First-principles data

With r2SCAN+rVV10, we obtain for Pd2Ir2S5 [R-3m] a theoretical density of 8.58 g/cm3, a formation energy ΔEcp relative to the most competing phases of 200 meV atom⁻¹, a cohesive energy of the solid of 4.68 eV/atom and a N(EF) of 0.43 per eV per atom.
Calculations on LaVF7 [P2_1/c] with the learned potential PET-OMat, at its own relaxed structure and not DFT's yield a volume after relaxation with a machine learning potential of 17.22 Å3/atom.
Calculations on Pt2TiGe [P2_1/m] with the learned potential PET-MAD, at its own relaxed structure and not DFT's yield a volume after relaxation with a machine learning potential of 15.88 Å3/atom, a ML-potential energy of formation for structures optimised with the same potential of -0.694 eV/atom and a MLIP energy above competing phases (MLIP-relaxed structures) of 176 meV atom⁻¹.
Calculations on WMn3Al4Si4 [P4/mmm] with r²SCAN (remark: the magnetic order is undecided) yield a magnetic moment of 0.19 μ_B/atom.
With r²SCAN, we obtain for Ti3Mn2CuO [Imm2] a formation energy from the elements of -0.92 eV/atom.
With r²SCAN, we obtain for CaCuSnS2 [Pm] a calculated bandgap of 0.00 eV.
With r2SCAN+rVV10, we obtain for Y2PtP2S [R-3m] a theoretical density of 6.71 g/cm3, a formation energy ΔEcp relative to the most competing phases of 233 meV atom⁻¹, a cohesive energy of the solid of 5.67 eV/atom and a N(EF) of 0.28 per eV per atom.
Calculations on HfZr2C [I4/mmm] with r²SCAN yield a magnetic moment of 0.00 μ_B/atom.
With HSE, we obtain for MgHfO2(OH)2 [P21/c] a calculated direct gap Eg^dir of 6.49 eV.
With r2SCANh, we obtain for AgZrNS [Pmn2_1] a calculated direct gap Eg^dir of 2.36 eV, a calculated Eg (with SOC) of 2.36 eV, a theoretical density of 5.82 g/cm3 and a formation energy ΔEcp relative to the most competing phases of 43 meV atom⁻¹.
Calculations on Rb13Fe17O32 [P1] with r2SCAN+U yield a mean atomic volume of 17.2 Å3/atom.
Calculations on the (001) surface of CaBe5P4 [P2/m] with r²SCAN yield a surface energy γ of 0.50 J m-2.
With r²SCAN, we obtain for Mg2CoSe3 [Cmc21] a mean atomic volume of 24.8 Å3/atom.
Calculations on SrAgAl [Pmmn] with r²SCAN yield a theoretical density of 4.62 g/cm3, a cohesive energy of the solid of 2.99 eV/atom and a N(EF) of 0.685 per eV per atom.
Calculations on Ni2Pd3 [R-3m] with r²SCAN yield a bulk modulus of 181 GPa.
Calculations on MgSiO3 [C2/m] with HSE yield a calculated bandgap of 6.57 eV. Experimentally, MgSiO3 (enstatite, Pbca) has a band gap of 8.8 eV (300 K, normal-incidence specular reflectance).
With HSE, we obtain for rock-salt NaCl a calculated bandgap of 6.65 eV. Experimentally, it has a band gap of 8.5 eV.
Calculations on the (100) surface plane of NbV3Mn6 [P4/mmm] with r²SCAN yield a surface energy γ of 2.04 J m-2.
With r2SCAN+rVV10, we obtain for MgSnP2 [I-42d] a mean atomic volume of 24.8 Å3/atom.
Calculations on Mg5VO6 [P4/mmm] with r²SCAN yield a theoretical density of 3.94 g/cm3, a formation energy ΔEcp relative to the most competing phases of 15 meV atom⁻¹ and a cohesive energy of the solid of 5.36 eV/atom.
Calculations on La2Re2O7 [Cmc2_1] with HSE yield a formation energy from the elements of -2.42 eV/atom.
With r²SCAN, we obtain for Y6CrGe [P-4] a magnetic moment of 0.00 μ_B/atom.
With GGA-PBEsol, we obtain for ordered FeAs0.5P0.5 [P2_1/m] a bulk modulus of 202 GPa.
Calculations on CoScVS4 [C2] with r2SCAN+rVV10 yield a mean atomic volume of 18.7 Å3/atom.
Calculations on Ba2SnMo2N4 [P-1] with r²SCAN (remark: the magnetic order is undecided) yield a magnetic moment of 0.01 μ_B/atom.
With HSE, we obtain for chalcopyrite ZnSnN2 a calculated bandgap of 1.19 eV.
Calculations on CsBeVS3 [Cmcm] with r²SCAN yield a largest local moment of 1.74 μB, a magnetic polarization J of 0.00 T and an energy advantage of parallel spin alignment over the best alternative arrangement of -5 meV per magnetic atom.
Calculations on Sr4SiSe2 [P6_3/mmc] with r²SCAN yield a theoretical density of 4.02 g/cm3, a formation energy ΔEcp relative to the most competing phases of 200 meV atom⁻¹ and a cohesive energy of the solid of 3.77 eV/atom.
Calculations on BaYAuSe3 [Cmcm] with r2SCAN+rVV10 yield a theoretical density of 6.92 g/cm3, a formation energy ΔEcp relative to the most competing phases of 16 meV atom⁻¹ and a cohesive energy of the solid of 4.83 eV/atom.
Calculations on Mg2Cr3MoTe8 [R-3m] with r2SCAN+rVV10 yield a calculated bandgap of 0.41 eV.
Calculations on MnCo2B [Immm] with r²SCAN (remark: the magnetic order is undecided) yield a magnetic moment of 1.38 μ_B/atom.
Calculations on BiNbSb2Te6 [C2/m] with r2SCAN+rVV10 yield a mean atomic volume of 32.8 Å3/atom.